formula, space group, system, method, V/N [Å³/atom], experimental value
fcc Ca, -, -, PET-OMat-S (machine-learned potential), 42, "volume 43.93 Å³/atom (298 K, diffraction)"
rock-salt CsF, -, (001) in-plane biaxial strain of +3%, rev-vdW-DF2, 29, unstrained CsF (Fm-3m): volume 27.11 Å³/atom (diffraction)
LaFe2AsN, Cmcm, +2% biaxial strain in the (100) plane, GGA-PBEsol, 14, -
hexagonal SnO, No. 186, -, rev-vdW-DF2, 20, SnO (P4/nmm): volume 17.48 Å³/atom (diffraction)
δ-VN, -, -, GGA-PBEsol, 9, volume 8.79 Å³/atom (diffraction)
monoclinic NbMoCN, No. 5, (001) in-plane biaxial strain of -2%, GGA-PBEsol, 10, -
rock-salt ScN, Fm-3m, +1.2% biaxial strain in the (001) plane, WC, 11, unstrained ScN (Fm-3m): volume 11.39 Å³/atom (diffraction)
cubic TiC, -, -, r²SCAN, 10, volume 10.13 Å³/atom (diffraction)
trigonal BAlN2, No. 156, -, optB86b-vdW, 8, -
monoclinic BiAsSb6Se12, No. 6, (001) in-plane biaxial strain of +0.5%, PBE+D3(BJ), 26, -
NbSiC2, P3m1, -, GGA-PBEsol, 12, -
triclinic Zr7P4O8, No. 2, -, SevenNet-l3i5 (machine-learned potential), 16, -